Computed values

crystal  symmetry  case  functional  remark  V/N [Å^3/atom]  experimental value
ordered CdTe<sub>0.5</sub>S<sub>0.5</sub>  P4/mmm  -  TPSS  -  24.6  -
Ni<sub>2</sub>PdCuSn<sub>4</sub>  P2/m  -  PBEsol  -  17.9  -
Pb₂CuTeO₆  I4/m  -  r²SCAN+rVV10  -  12.8  -
hausmannite (Mn<sub>3</sub>O<sub>4</sub>)  -  (100)-plane biaxial strain: +1%  SevenNet-0 (machine-learned potential)  not the ground state  12.1  unstrained Mn3O4 (I41/amd): volume 11.21 Å³/atom (diffraction)
Hf<sub>2</sub>GeSiTe<sub>2</sub>  P-4m2  (001)-plane biaxial strain: +1%  r2SCAN  doubtful: it relaxed to a cell whose proportions differ from the given one's by over 8%  23.4  -
α-quartz GeO<sub>2</sub>  P3<sub>2</sub>21  -  rigid-ion Morse (force field)  -  16.6  volume 13.53 Å³/atom (diffraction)
Hf<sub>2</sub>NbN<sub>3</sub>  P-3m1  -  SevenNet-l3i5 (machine-learned potential)  -  11.5  -
SiSSe  P3m1  -  PBE+D3(BJ)  -  19.3  -
HfAg5Sn2  Pmm2  -  r2SCAN  -  19.5  -
B4 MgS  -  -  PW91  -  23.0  MgS (Fm-3m): volume 17.61 Å³/atom (diffraction)
CdMn3Te4  R3m  +2.4% biaxial strain in the (0001) plane  PBE  -  34.2  -
BiAuNiSn  P3m1  -  LDA  -  20.0  -
Pt4Ni4Ge3Si5  Pm  +1.2% uniaxial strain along [010]  PBEsol  -  13.9  -
Ga<sub>3</sub>P<sub>2</sub>Sb  P3m1  -  MACE-MPA-0 (machine-learned potential)  -  23.6  -
LaYSc<sub>2</sub>O<sub>6</sub>  R32  at a pressure of 8 GPa  MACE-MPA-0 (machine-learned potential)  -  12.5  -
Co2PdNi3  P3m1  -1.5% biaxial strain in the (0001) plane  EAM (force field)  -  11.6  -
Ti<sub>2</sub>HfMoSi<sub>4</sub>  Pmm2  -  PET-OMat-S (machine-learned potential)  -  15.6  -
AgLiO  P4/mmm  at 2.5 GPa  r2SCAN  -  11.5  -
orthorhombic MgSiN<sub>2</sub>  Pna2<sub>1</sub>  (010)-plane biaxial strain: +3%  LDA  -  10.9  -
w-BN  P6<sub>3</sub>mc  at a pressure of 8 GPa  GFN1-xTB (tight binding)  -  5.8  BN (F-43m) at ambient pressure: volume 5.91 Å³/atom (diffraction)
Ti<sub>2</sub>Si<sub>3</sub>C<sub>5</sub>  P3m1  -  PBEsol  -  11.4  -
Pb<sub>2</sub>ZrHfO<sub>6</sub>  Pmm2  -  CHGNet 0.3.0 (machine-learned potential)  -  14.9  -
ScIn<sub>2</sub>GaN<sub>4</sub>  P3m1  -  r2SCAN  -  14.3  -
Al2NP  P3m1  -  r2SCAN  -  14.9  -
Cu2InGaO4  P-3m1  +2.4% biaxial strain in the (0001) plane  MACE-MPA-0 (machine-learned potential)  -  13.4  -
VPtNi  Imm2  ε_[100] = -1%, uniaxial  PBE  -  13.1  -
MgSn2CdS4  Cmmm  at 4 GPa  PBE  -  21.0  -
AlB2-type TiB<sub>2</sub>  P6/mmm  -  r2SCAN  -  8.5  volume 8.55 Å³/atom (diffraction)
ordered In<sub>0.5</sub>Ga<sub>0.5</sub>Se  P-6m2  -  vdW-DF-cx  -  27.2  -
FeCoPtNi  Pmmm  -  EAM (force field)  -  11.7  -
Mo<sub>2</sub>Co  Fm-3m  at a pressure of 4 GPa  PBEsol  -  14.9  -
LuAgSSe  I41md  -  PBE+D3(BJ)  -  21.8  -